Calculations on tetragonal AgHI2 (I4/mcm, #140) with GGA-PBEsol yield a wavenumber of the lowest-lying optical phonon at the Brillouin zone centre (negative if imaginary) of -59.73 cm-1.

With GGA-PBEsol, we obtain for M-O4TaY (at a pressure of 4.5 GPa) (remark: without LO-TO splitting) a top zone-centre optical mode of 817 cm-1. Experiment gives O4TaY (C2/c) at ambient pressure a highest zone-centre phonon of 825 cm⁻¹ (powder, Raman at room temperature).

With GGA-PBEsol, we obtain for triclinic FLaO3Te (P-1, #2) an electron effective mass m* of 1.79 m₀.

Calculations on LiThNTe (R-3m) with optPBE-vdW yield an enthalpy of formation of -1.54 eV per atom.